{"compound": "Se", "space_group": "P3121, No. 152", "system": "+2% (0001) biaxial strain", "method": "PBE+D3(BJ)", "remark": "without LO-TO splitting", "ω_max(Γ) [cm-1]": 207, "measured": "unstrained Se (trigonal selenium, P3121): highest zone-centre phonon 237 cm⁻¹ (single crystal, A1, Raman)"}
{"compound": "PtPdZn2", "space_group": "Pmmm, No. 47", "system": "+2% (001) biaxial strain", "method": "WC", "mean atomic volume [Å³ per atom]": 14.2}
{"compound": "RhCo6Ni", "space_group": "Pm", "method": "DFT (PBE)", "average DOS within approximately ±0.2 eV of the Fermi level [states/eV per atom]": 1.152, "spin polarization ratio near the Fermi energy [%]": -58.45, "highest spin moment of any atom [μ_B]": 1.764}
{"compound": "Sc2SeTe2", "system": "sheet", "method": "HSEsol", "theoretical direct band gap [eV]": 1.624}
{"compound": "LaScSi2O7", "space_group": "C2, No. 5", "system": "keeping the YScSi2O7 lattice", "method": "DFT (PBEsol)", "mean nearest-neighbor separation [Å]": 1.720, "mean La-site bond distance (CN = 6) [Å]": 2.375}
{"compound": "cubic CaF2", "system": "(001) in-plane biaxial strain of +2%, no out-of-plane cell relaxation", "method": "DFT (PBE)", "remark": "without LO-TO splitting", "ω_max(Γ) [cm-1]": 300, "measured": "unstrained CaF2 (fluorite, Fm-3m): highest zone-centre phonon 320 cm⁻¹ (Raman spectroscopy)"}
{"compound": "SrBaMg4Sb4", "space_group": "P2/m, No. 10", "method": "DFT (PBEsol)", "incompressibility [GPa]": 40}
{"compound": "TaWS2Se2", "space_group": "P3m1, No. 156", "system": "uniaxial strain ∥ [11-20]: -0.75%", "method": "PBE+D3(BJ)", "mean atomic volume [Å³ per atom]": 19.2}